Calculated properties

compound & symmetry & system & functional & remark & result & experiment \\
\hline
tetragonal Au$_{2}$NpGe$_{2}$ & I4/mmm, no. 139 & - & DFT-PBEsol & not the ground state & unit-cell edge length a 4.252 angstrom; unit-cell parameter c 10.68 angstrom; theoretical density 13.35 g/cm^3; mean NN distance 2.639 angstrom; minimum distance from Au to its nearest neighbors 2.587 angstrom; longest Au–neighbour distance in the first coordination sphere 2.587 angstrom & - \\
tetragonal RuCuSi$_{2}$ & P4/mmm, no. 123 & - & PET-OMat-S (machine-learned potential) & - & c$_{11}$ 250.1 GPa; c$_{12}$ 122.9 GPa; c$_{13}$ 113.7 GPa; c$_{33}$ 123.5 GPa; c$_{44}$ -115.0 GPa & - \\
rhombohedral GaPd$_{6}$Ba$_{2}$As & R$\bar{3}$m, no. 166 & under uniaxial strain of -1% in the [0001] direction & AM05 & doubtful: the average over energy may be far from the value at the Fermi level itself, and can even change the other way & average DOS within approximately ±0.2 eV of the Fermi level 0.302 states/eV per atom & - \\
Ni2Pd8Ga & C2/m & no spin & OFR2 & doubtful: it includes the strain energy of another functional's geometry & E − E(FM start) 98.61 meV per Ni atom & - \\
orthorhombic ordered Mg$_{0.4}$Cd$_{0.4}$Zn$_{0.2}$S & Imm2, no. 44 & - & AK13 & - & harmonic average of the effective mass of holes over crystal directions 0.903 m₀; median optical excitation energy 8.058 eV & - \\
β-TiAl$_{2}$O$_{5}$ & - & - & DFT-r2SCAN & - & unit-cell edge length a 3.596 angstrom; lattice parameter b 9.348 angstrom; unit-cell parameter c 9.665 angstrom; theoretical density 3.717 g/cm^3; mean NN distance 1.850 angstrom; minimum distance from O to its nearest neighbors 1.827 angstrom & a = 3.593, b = 9.431, c = 9.637 Å (orthorhombic pseudobrookite type, powder, 300 K, Cmcm setting, time-of-flight neutron diffraction, on the paper's own axes), density 3.73 g/cm³ (298 K) \\
monoclinic benzene (C6H6) & P21/c & at 1 GPa & DSH & - & calculated lowest direct bandgap 6.925 eV & - \\
triclinic Hg$_{2}$ZnMg$_{3}$S$_{4}$Se$_{2}$ & P1, no. 1 & - & DFT-PBEsol & - & theoretical density 4.774 g/cm^3; mean NN distance 2.431 angstrom; unit-cell edge length a 6.645 angstrom; lattice parameter b 7.055 angstrom; unit-cell parameter c 7.066 angstrom; avg. NN distance at the Hg site (4 neighbors) 2.609 angstrom & - \\
trigonal MoW$_{5}$N$_{6}$ & P3m1, no. 156 & - & MACE-MPA-0 (machine-learned potential) & - & Voigt–Reuss–Hill shear modulus 56.65 GPa; VRH Young's modulus 154.6 GPa; c$_{11}$ 348.9 GPa; c$_{12}$ 219.9 GPa; c$_{13}$ 132.0 GPa; c$_{33}$ 188.8 GPa & - \\
trigonal TiP$_{2}$O$_{6}$F$_{2}$ & P$\bar{3}$, no. 147 & 1 GPa & CAM-B3LYP & - & calculated lowest direct bandgap 7.794 eV & - \\
GeO & Pnma & - & sX-LDA & - & calculated band gap 1.48 eV & - \\
CdTe & - & under +1.5% shear between [001] and [110] & B3LYP & - & calculated band gap 1.73 eV & unstrained CdTe (zincblende, F-43m): band gap 1.4 eV \\